Crystal	Space group	Case	Theory	Remark	Result	lab value
tetragonal LuNiBC	#129	(111) slab, no spin	DFT-r2SCAN	-	γ_surf 1.74 J/m^2	-
ThRu3B2	P6/mmm	-	DFT-r2SCAN	-	bulk modulus B0 243 GPa	-
monoclinic Tb2Pt9Ge3	#15	(021) slab	DFT-r2SCAN	-	γ_surf 1.51 J/m^2	-
hexagonal Sc3GeN2	#194	interstitial chlorine	DFT-r2SCAN	-	net cell magnetic moment change ΔM for one added Cl atom 0.00 μB	-
ScGaN2	P3m1	-	DFT-r2SCAN	-	formation energy E_f of the most favorable swap defect between two different elements 0.90 eV	-
ζ-dimanganese nitride	-	S at infinite dilution	DFT-r2SCAN	-	heat of solution of sulfur on the nitrogen sublattice -0.36 eV; E_sol(S_N) at the solubility limit 1.85 eV; change in supercell volume on replacing one nitrogen atom with sulfur 14.1 Å^3	-
monoclinic silver bismuth tungstate	#12	-	DFT-r2SCAN	-	calculated minimum direct band gap 2.94 eV	-
cubic ordered ZnTe0.75Se0.25	#215	phosphorus replacing tellurium	a hydrogen-like model (on r2SCAN+rVV10's band mass)	a hydrogen-like estimate	acceptor level above the VBM 0.08 eV; depth of the deepest CTL from the closest band edge 0.08 eV	-
CaTcO3	Pnma	-	DFT-r2SCAN	-	mean atomic volume 11.6 A^3/atom	volume 11.53 Å³/atom (4 K, diffraction)
tetragonal AgCu2SbSe4	#121	(111) slab	r2SCAN+rVV10	-	γ_surf 0.46 J/m^2	-
orthorhombic Na7Sr8Mn8CuH48	#44	-	DFT-r2SCAN	-	modulus of elasticity in shear 22 GPa; Young's modulus 54 GPa	-
tetragonal Zr4CuGe	#124	(101) slab	DFT-r2SCAN	-	work function Φ 3.47 eV	-
tetragonal ErRh4Ge6	#121	-	DFT-r2SCAN	-	formation energy E_f of the most favorable swap defect between two different elements 2.37 eV	-
monoclinic FeCu47Sn16	#8	Fe at infinite dilution	DFT-r2SCAN	-	solution energy E_sol of the solute 0.64 eV; dopant solution enthalpy ΔH_sol at the solid solubility limit 0.64 eV; change in supercell volume induced by a single dopant atom 0.9 Å^3; Eb (solute–vacancy) 0.00 eV	-
rhombohedral Zr3C2	#166	Na at infinite dilution	DFT-r2SCAN	-	Na solution enthalpy 3.17 eV; E_sol(Na) at the solubility limit 3.17 eV; change in crystal volume on incorporating a single sodium impurity 3.1 Å^3	-
rhombohedral ordered Hf0.25Zr0.75N	#166	(01-18) slab	DFT-r2SCAN	-	γ_surf 1.59 J/m^2	-
beta-Au2Al	-	-	DFT-r2SCAN	-	mean atomic volume 16.4 A^3/atom	-
NdRh2Si2	I4/mmm	-	DFT-r2SCAN	4f levels left out	calculated Eg 0.00 eV	-
La2ZnO4	Pnma	-	r2SCAN+D4	-	bulk modulus B0 92 GPa	-
monoclinic AgPtO2	#10	-	DFT-HSE06	-	calculated Eg 1.78 eV	-
monoclinic Na15CuPt8H16F64	#5	-	DFT-HSE06	-	calculated band gap in the presence of spin-orbit coupling 1.86 eV	-
anglesite (PbSO4)	Pnma	-	r2SCAN+rVV10	-	net magnetization 0.00 Bohr magnetons per atom	-
monoclinic CrGe3S8F48	#12	-	r2SCAN+rVV10	-	mean atomic volume 13.9 A^3/atom	-
trigonal Fe5Si	#164	(0001) slab	DFT-r2SCAN	-	γ_surf 2.47 J/m^2	-
orthorhombic molybdenum nickel boride	-	-	DFT-r2SCAN	-	bulk modulus B0 316 GPa	-
hexagonal Ba2La3Si7	#189	-	DFT-r2SCAN	-	bulk modulus B0 59 GPa	-
orthorhombic SrMg2Pd	#63	-	DFT-r2SCAN	-	net magnetization 0.00 Bohr magnetons per atom	-
orthorhombic TaNiP2	#62	(001) slab	the study of adsorption in HSE06+D4 (starting from r2SCAN's structures)	-	COOH adsorption energy (HSE06+D4) -1.21 eV; ΔEad(COOH) − ΔEad(HCOO) from D4-corrected HSE06 0.27 eV; HCOO adsorption energy (HSE06+D4) -1.48 eV	-
rhombohedral YScN2	#166	zirconium replacing yttrium	a hydrogen-like model (on r2SCAN's band mass)	a hydrogen-like estimate	HSE06 donor charge transition level below the conduction band minimum 0.00 eV; HSE06 depth of the defect's deepest level from the nearer band edge 0.00 eV	-
Zr2CSe MAX phase	-	(0001) slab	DFT-PBEsol	-	work function Φ 5.04 eV	-
orthorhombic Sc3HgS	#62	(110) slab	r2SCAN+rVV10	-	work function Φ 3.39 eV	-
BaNi2Sn2	C2/m	-	r2SCAN+rVV10	-	E_form -0.43 eV per atom	-